Simulation summary

Compound, Space group, Case, experiment, Theory, Remark, Theoretical energy gap [eV]
rhombohedral In₄AlP₅, R3m, -, "Al0.2In0.8P (P63mc): band gap = 1.8 eV (nanostructure, 300 K, broad cathodoluminescence peak assigned to the shell)", PBEsol, -, 0.79
tetragonal CsPbBr₂Cl, P4/mmm, biaxially strained by +1% in the (110) plane, "unstrained CsPbBr2Cl (alloy, Pnma): band gap = 2.59 eV", GW (G0W0 from PBE), -, 2.34
rhombohedral ScCu₃Se₃, R3̄, -, -, HSEsol, -, 1.66
orthorhombic PtAgCuIn, Pmmm, -, -, vdW-DF-cx, -, 0.00
2H-GaP, -, under +3.6% shear between [112̄0] and [0001], "GaP (P63mc): band gap = 2.19 eV (nanostructure, film, 10 K, photoluminescence excitation)", HSE06@PBE, -, 1.98
monoclinic Sc₂Ti₂S₇, C2/m, -, -, HSE06, -, 1.44
AgP₂BiSe₆, -, atomically thin sheet, -, revPBE+D3(BJ), -, 1.40
LiSiNO, Pca21, -, -, HSE06@PBE, -, 7.05
CuPt-ordered Ga₂PAs, R3m, under uniaxial strain of +1.6% in the [0001] direction, "unstrained Ga2PAs (alloy, F-43m): band gap = 2.0 eV (300 K)", HSE06, -, 1.50
HfZrS4, P-4m2, on the lattice of HfVS4, -, PBE, -, 0.40
Ga2AlN3, P3m1, +1.6% uniaxial strain along [0001], "Ga2AlN3 (alloy, P63mc): band gap = 4.09 eV (film, photoluminescence peak)", PBE0@PBE, -, 4.15
cubic BiF₃, -, -, -, PW91, -, 4.18
tetragonal Cu₂ZnSiSe₄, I4̄2m, -, "Cu2ZnSiSe4 (wurtz-stannite, Pmn21): band gap = 2.2 eV (indirect, E parallel to c, extrapolated to 0 K)", rSCAN, -, 0.92
InAlO3, R3c, on the lattice of GaAlO3, -, HSE06, -, 4.48
trigonal Mg₃CdZn₂O₆, P3m1, -, -, HSE06@PBE, -, 2.15
rhombohedral HgIn, R3̄m, biaxially strained by +2.4% in the (0001) plane, "unstrained HgIn (R-3m): band gap = 0 eV (a metal, no gap)", LDA+SOC, -, 0.00
trigonal SiGe, P3m1, -, "Si0.5Ge0.5 (alloy, amorphous): optical gap = 1.43 eV (film, hydrogenated a-Si,Ge:H, about 50 at.% Ge, magnetron sputtered, Tauc plot)", HSE06, -, 0.85
tetragonal Sr₂PbSnO₆, P4/mmm, at 5 gigapascals, -, PBEsol, doubtful: two programs disagree under PBEsol, 0.19
monoclinic In₅GaP₆, Pm, -, -, HSE06@PBE, -, 1.52
Ni₂PClBr₂, -, "atomically thin sheet, uniaxial strain εyy = -1.5%, y in-plane and ⊥ shortest lattice vector", -, RPBE, -, 0.00
Pb2GeSiO8, Cmm2, -, -, WC, -, 0.00
alpha-NaVO₃, -, biaxially strained by -2% in the (001) plane, "unstrained NaVO3 (C2/c): band gap = 3.1 eV (powder, 295 K, diffuse reflectance)", r2SCANh, -, 4.38
GeSi3, Fmm2, -, -, r2SCAN, -, 0.33
hexagonal MoReTe₄, P6̄m2, at 2 gigapascals, -, HSE06, -, 0.00